Simulation summary

Compound	Space group	Case	Method	Remark	Maximum zone-center phonon frequency (no LO-TO splitting) [cm^-1]	measured
AuCuBr2	R-3m	-	PET-OMat-S (machine-learned potential)	without LO-TO splitting	136	-
GaIn2P2Sb	P3m1	-	PET-MAD-S 1.6+D3(BJ) (machine-learned potential)	without LO-TO splitting	364	-
LaAuO2	R-3m	-	revPBE+D3(BJ)+U	without LO-TO splitting	622	-
rock-salt titanium(III) nitride	Fm-3m	-	LDA	without LO-TO splitting	553	-
PtMg2Li	Fm-3m	+1% (001) biaxial strain	GGA-PBE	without LO-TO splitting	373	-
copper monoxide (CuO)	P4_2/mmc	-	GGA-PBEsol	without LO-TO splitting	556	CuO (monoclinic tenorite, C2/c): highest zone-centre phonon = 633.5 cm⁻¹ (powder, in situ Raman)
Si5C3	P-43m	-	non-SCC DFTB (tight binding)	without LO-TO splitting	739	-
C15 ZrZn2	Fd-3m	-	GGA-PBE	without LO-TO splitting	264	-